When aluminum thiophosphate [No. 112] is calculated with r2SCAN+rVV10, the cell volume per atom is 26 Å³ per atom. In experiments on AlPS4 (P222), the volume is 23.99 Å³/atom (diffraction).

We ran r2SCAN+U+rVV10 on V₃O₅(OH) [No. 8] and found that its ΔE vs. competing phases is -15 meV atom⁻¹.

When LiCaBi [No. 129] is calculated with r2SCAN+rVV10, the theoretical smallest direct gap is 1.10 eV.

We ran r2SCAN+rVV10 on Y8Ge3I8 [P2/m] and found that its density is 5.11 g/cm³, its atomization energy per atom is 4.44 eV atom⁻¹ and its N(EF) is 0.392 per eV per atom.

When double perovskite Ca₂AlTaO₆ is calculated with DFT (PBE), the density is 5.62 g/cm³, the ΔE vs. competing phases is -9 meV atom⁻¹ and the atomization energy per atom is 6.47 eV atom⁻¹.

When NaSbSe₂ [No. 43] is calculated with r2SCAN meta-GGA, the density is 4.70 g/cm³, the ΔE vs. competing phases is 10 meV atom⁻¹ and the atomization energy per atom is 2.92 eV atom⁻¹. Measurements on NaSbSe2 (β, NaCl type, high-temperature modification, Fm-3m) find a density of 4.73 g/cm³ (X-ray density).

When Li₆Ni₅Al₈O₂₀ [No. 8] is calculated with r2SCAN+U, the cell volume per atom is 8 Å³ per atom.

When NbNi₈Ga [No. 83] is calculated with DFT-LDA, the cell volume per atom is 11 Å³ per atom.

We ran r2SCAN+rVV10 on Ba₂MgCl₆ [No. 14] and found that its magnetization M is 0.0 μ_B/atom.

When PrThSbTe [F-43m] is calculated with r2SCAN+rVV10, the shear modulus is 45 GPa and the tensile modulus is 112 GPa.

We ran r2SCAN+rVV10 on Cs₂SnGeBr₆ [No. 225] and found that its maximum zone-center phonon frequency without the nonanalytic correction is 165 cm^-1.

We ran r2SCAN+U on BaLaFe₃O₇ [No. 35] and found that its density is 4.99 g/cm³ and its ΔE vs. competing phases is 48 meV atom⁻¹.

When Li₂VCl₄ [No. 74] is calculated with DFT (PBE), the density is 2.42 g/cm³, the ΔE vs. competing phases is 22 meV atom⁻¹ and the atomization energy per atom is 3.62 eV atom⁻¹.

When SnO2 [Cm] is calculated with HSE06 hybrid DFT, the theoretical smallest direct gap is 2.45 eV, the density is 6.29 g/cm³ and the ΔE vs. competing phases is 243 meV atom⁻¹. In the lab, SnO2 (P42/mnm) shows a band gap of 3.7 eV (n-type). In the lab, SnO2 (cassiterite, P42/mnm) shows a density of 6.95 g/cm³ (single crystal).

We ran r2SCAN+rVV10 on BeGe2Te [R3m] and found that its cell volume per atom is 23 Å³ per atom.

We ran derived from the RPA on formation and cohesion (on PBEsol's orbitals) on CuCd₂InS₄ [No. 121] and found that its RPA formation energy per S atom is -1.36 eV.

When B₄C₃ [No. 220] is calculated with r2SCAN meta-GGA, the magnetization M is 0.0 μ_B/atom.

We ran PBEsol+DMFT at 600 K on LaBiMn₂O₆ [No. 155] (double counting: following, kelvin: 600) and found that its share of the density of states projected onto magnetic ions at the poorer gap edge in dynamical mean-field theory (0 if there is no gap or a wide band sets it) is 0.0 % and its mean long-time local moment on manganese in dynamical mean-field theory is 3.9 Bohr magnetons.

We ran r2SCAN+rVV10 on K₂PoTe₂ [No. 64] and found that its magnetization M is 0.0 μ_B/atom.

We ran r2SCAN meta-GGA on Nb₅Ge₃B [No. 193] and found that its magnetization M is 0.0 μ_B/atom.

When ScRu₂Si₂ [No. 139] is calculated with r2SCAN meta-GGA, the density is 6.43 g/cm³, the ΔE vs. competing phases is 26 meV atom⁻¹, the atomization energy per atom is 6.04 eV atom⁻¹ and the N(EF) is 0.48 per eV per atom.

We ran r2SCAN+rVV10 on RbAu₂Br₆Cl [No. 2] and found that its density is 5.37 g/cm³, its ΔE vs. competing phases is 32 meV atom⁻¹ and its atomization energy per atom is 2.47 eV atom⁻¹.

When TmAuIn [No. 189] is calculated with r2SCAN meta-GGA (remark: 4f moments left out), the magnetization M is 0.0 μ_B/atom.

We ran DFT (PBE) on Sm₂RhZn [No. 225] and found that its density is 8.59 g/cm³, its ΔE vs. competing phases is 50 meV atom⁻¹ and its N(EF) is 0.64 per eV per atom.

When NiTeS [No. 12] is calculated with r2SCAN meta-GGA, the theoretical energy band gap is 0.0 eV.

We ran r2SCAN+U on delafossite cuprous ferrite [No. 166] and found that its shear modulus is 52.7 GPa and its tensile modulus is 142 GPa.

When Au4BrCl3 [Pmm2] (compare: mixture) is calculated with DFT (PBEsol), the PBEsol equilibrium volume is 27.28 Å³ per atom and the energy of formation ΔEf (GGA-PBEsol) is -0.153 eV atom⁻¹.

When CoRhSe₄ [No. 10] is calculated with r2SCAN meta-GGA, the magnetization M is 0.3 μ_B/atom.

We ran r2SCAN+U on Na2NiOsO6 [P21/c] and found that its cell volume per atom is 11 Å³ per atom.

We ran r2SCAN meta-GGA on La₂Pt₂Sb [No. 127] and found that its E_f is -1.2 eV atom⁻¹.

When Sr3TiTcO7 [I4mm] is calculated with r2SCAN linear response, Monte Carlo, the antiferromagnetic ordering temperature T_N from linear-response exchange parameters is 524 K.

When 4H diamond (C) [P63/mmc] is calculated with HSE06 hybrid DFT, the theoretical energy band gap is 5.7 eV. As measured, C (diamond, Fd-3m) has a band gap of 5.6 eV (300 K).